When L12 In₃Y is calculated with r2SCAN meta-GGA, the lattice constant a is 4.616 Å. When it is measured, a = 4.593 Å. We ran DFT (PBEsol) on wurtzite AlN with 25% Mg and 25% Ti on the cation sublattice (stress-free, Al₂₄Mg₁₂Ti₁₂N₄₈ SQS supercell, one configuration) (remark: not checked against measurements) and found that its lattice constant a is 3.237 Å and its lattice constant c is 5.004 Å. We ran r²SCAN+rVV10 on cubic rocksalt (B1) AlN with zinc and tantalum substituting 25% and 12.5% of the cations, respectively (stress-free, Al₃₀Zn₁₂Ta₆N₄₈ SQS supercell, one configuration) (remark: not checked against measurements) and found that its lattice constant a is 4.176 Å. When polar orthorhombic (Pca21) HfO2 with Gd on 6.25% of the cation sites, Ti on 3.12% of the cation sites and compensating vacancies on 1.56% of the O sites (stress-free, one quasi-random Hf29Gd2TiO63 cell) is calculated with r2SCAN meta-GGA (remark: not checked against measurements), the lattice constant a is 5.252 Å, the lattice constant b is 5.059 Å and the lattice constant c is 5.089 Å. When wz-BeO (cell relaxed to zero stress) is calculated with r²SCAN+rVV10, the lattice constant a is 2.687 Å and the lattice constant c is 4.365 Å. When wurtzite-type Al₀.₈₃Sc₀.₁₇N with gallium substituted on 16.7% of the cation sites (stress-free, Al₃₂Sc₈Ga₈N₄₈ SQS supercell, one configuration) is calculated with DFT-LDA, the lattice constant a is 3.169 Å and the lattice constant c is 5.007 Å. We ran DFT (PBEsol) on perovskite BaTiO3 with 4 Zr for Ti in 8 formula units (one quasi-random cell, stress-free, space group Cc, pseudocubic axes a ≤ b ≤ c) (remark: not checked against measurements) and found that its lattice constant a is 4.090 Å, its lattice constant b is 4.095 Å, its lattice constant c is 4.095 Å, its volume per formula unit is 68.57 Å³, its mean bond angle at the anions that join octahedra is 174.9 degrees and its largest deviation of a cell angle from 90° is 0.1 degrees. We ran HSE06 hybrid DFT on gadolinium-doped HfO₂ in the polar Pca2_1 phase, Gd on 6.25% of cation sites with compensating V_O on 1.56% of O sites (stress-free, Hf₃₀Gd₂O₆₃ SQS supercell, one configuration) (remark: not checked against measurements) and found that its lattice constant a is 5.266 Å, its lattice constant b is 5.054 Å and its lattice constant c is 5.095 Å. We ran r²SCAN+rVV10 on wurtzite GaN with 4.17% Li and 8.33% Si on the cation sublattice (stress-free, Ga₄₂Si₄Li₂N₄₈ SQS supercell, one configuration) (remark: not checked against measurements) and found that its lattice constant a is 3.158 Å and its lattice constant c is 5.135 Å. We ran DFT-LDA on CaTiO₃ perovskite (1 Y replacing Ti, 1 H interstitial, 8-f.u. cell) (most favorable arrangement found, cell and ions relaxed, space group P1, referred to pseudo-cubic axes a ≤ b ≤ c) (remark: not checked against measurements) and found that its lattice constant a is 3.797 Å, its lattice constant b is 3.831 Å, its lattice constant c is 3.840 Å, its volume per formula unit is 55.83 Å³, its mean bond angle at the anions that join octahedra is 149.6 degrees and its largest deviation of a cell angle from 90° is 1.9 degrees. We ran DFT (PBEsol) on wurtzite GaN with 25% Zn and 25% Zr on the cation sublattice (stress-free, Ga₂₄Zn₁₂Zr₁₂N₄₈ SQS supercell, one configuration) (remark: not checked against measurements) and found that its lattice constant a is 3.317 Å and its lattice constant c is 5.193 Å. When a rutile cell of 8 TiO₂ formula units in which germanium replaces 1 of the titanium atoms (epitaxial (001) film, 0% misfit strain, C2/m phase, ideal rutile frame with a ≤ b) is calculated with DFT-LDA (remark: not checked against measurements), the lattice constant a is 4.533 Å, the lattice constant b is 4.533 Å, the lattice constant c is 2.916 Å, the volume per formula unit is 29.95 Å³ and the largest deviation of a cell angle from 90° is 0.1 degrees. When polar orthorhombic (Pca21) ZrO2 with La on 12.5% of the cation sites and compensating vacancies on 3.12% of the O sites (stress-free, one quasi-random Zr28La4O62 cell) is calculated with DFT-LDA (remark: not checked against measurements; the polar phase is strongly distorted), the lattice constant a is 5.204 Å, the lattice constant b is 5.094 Å and the lattice constant c is 5.141 Å. We ran DFT (PBEsol) on Y-doped layered hexagonal Al₀.₆₇Sc₀.₃₃N (8.33% of cation sites, layers held flat) (stress-free, Al₂₈Sc₁₆Y₄N₄₈ SQS supercell, one configuration) (remark: not checked against measurements) and found that its lattice constant a is 3.490 Å and its lattice constant c is 4.360 Å. We ran r2SCAN meta-GGA on NaCl-type ZnO with Mg substituting 16.7% of the cations (stress-free, Zn₄₀Mg₈O₄₈ SQS supercell, one configuration) (remark: not checked against measurements) and found that its lattice constant a is 4.257 Å. We ran DFT-LDA on wurtzite Zn0.67Mg0.33O with Sr on 4.17% of the cation sites (stress-free, one quasi-random Zn30Mg16Sr2O48 cell) (remark: not checked against measurements) and found that its lattice constant a is 3.237 Å and its lattice constant c is 5.132 Å.